DFT results

Li2PdO3 (C2/m, No. 12) was studied in r²SCAN+rVV10, where its formation energy equals -1.48 eV/atom.
Within r²SCAN+rVV10, BiMgAsTe4 (C2/m, No. 12) is found to have a formation energy of -0.36 eV/atom.
Within r²SCAN+rVV10, Pb6HBr13 (C2/m, No. 12) is found to have a formation energy of -0.78 eV/atom.
silicon(IV) sulfide (SiS2) (I212121, No. 24) was studied in DFT (r2SCAN), where its formation energy equals -0.70 eV/atom. Experiment gives SiS2 (Ibam) a formation enthalpy of -250 kJ/mol, or -0.88 eV/atom (298 K, thermochemical tables).
Within DFT (r2SCAN), BaHo2NiO5 (P4/mbm, No. 127) is found to have a formation energy of -3.11 eV/atom.
YNiTl (P-62m, No. 189) was studied in DFT (r2SCAN), where its formation energy equals -0.37 eV/atom.
Within r²SCAN+rVV10, potassium tetrachloroborate (KBCl4) (I-42m, No. 121) is found to have a formation energy of -1.59 eV/atom.
KSbO2 (C2/c, No. 15) was studied in DFT (r2SCAN), where its formation energy equals -1.65 eV/atom.
Within DFT (r2SCAN), Cs3GdO3 (P-1, No. 2) is found to have a formation energy of -2.06 eV/atom.
K2NiF4-type Rb2NiF4 was studied in DFT (r2SCAN), where its formation energy equals -2.71 eV/atom.
Within DFT (r2SCAN), TiSnO3 (I4/m, No. 87) is found to have a formation energy of -2.51 eV/atom.
GaAlO3 (Pna21, No. 33) was studied in DFT-PBEsol, where its formation energy equals -2.48 eV/atom.
Within r²SCAN+D4, NbO2Br (Pbcm) is found to have a formation energy of -2.38 eV/atom.
GdNiSb2 (P4/nmm, No. 129) was studied in DFT (r2SCAN), where its formation energy equals -0.75 eV/atom.
Within DFT-PBE, Ca2Pt (Fm-3m, No. 225) is found to have a formation energy of -0.75 eV/atom.
Within r²SCAN+rVV10, TaOsTe4 (Pmn21, No. 31) is found to have a formation energy of -0.28 eV/atom.